O$_{4}$SiSn (No. 65), (010) plane strained biaxially by +1% by DFT-PBEsol → unit-cell parameter a 6.342 Å, unit cell dimension b 6.422 Å, unit cell dimension c 2.987 Å, density ρ 5.755 g/cc, average nearest-neighbor distance ⟨d$_{NN}$⟩ 1.856 Å, shortest center-to-vertex distance in the Sn coordination polyhedron 2.040 Å
AlNaSi (No. 129) by DFT-PBE → volume per atom 21 Å3/atom; vs measured: volume = 21.03 Å³/atom (diffraction)
C$_{3}$Sn$_{2}$Zn$_{2}$ (No. 160) by optB88-vdW → calculated energy band gap 0.0 eV
rock-salt hafnium(III) nitride, at 10 gigapascals by DFT (LDA) → volume per atom 11 Å3/atom; vs measured: HfN (Fm-3m) at ambient pressure: volume = 11.53 Å³/atom (diffraction)
MoS$_{2}$Te$_{2}$V (No. 156) by PBE+D3(BJ) → magnetization M 0.1 Bohr magnetons per atom
CsCl-type iron monoaluminide, (001) plane strained biaxially by +1.6% by DFT-PBE → frequency of the lowest Γ-point optical mode (negative values denote imaginary frequencies) 332.7 cm⁻¹
SrCu2O2 (I41/amd) by DFT (LDA) (remark: doubtful: it includes the strain energy of another functional's geometry) → formation enthalpy -1.6 eV atom⁻¹
N$_{3}$TaZr$_{2}$ (No. 164) by PET-OMat-S (machine-learned potential) → formation enthalpy -1.5 eV atom⁻¹
L12 FePt3 (Pm-3m) by DFT-r2SCAN (remark: not the ground state) → magnetization M 1.2 Bohr magnetons per atom; vs measured: FePt3 (disordered, Fm-3m): saturation moment per atom = 1 μB (disordered by plastic deformation, 24.9 at.% Fe)
FeNaO$_{3}$Pt (No. 70) by DFT-r2SCAN → largest single-site spin moment (m$_{max}$) 4.030 μ_B
GeSi (No. 44) by DFT (LDA) → formation enthalpy 0.0 eV atom⁻¹
W3MoSe8 (Imm2), +1% biaxial strain in the (001) plane by optB88-vdW → calculated lowest direct band-gap energy E$_{dir}$ 1.208 eV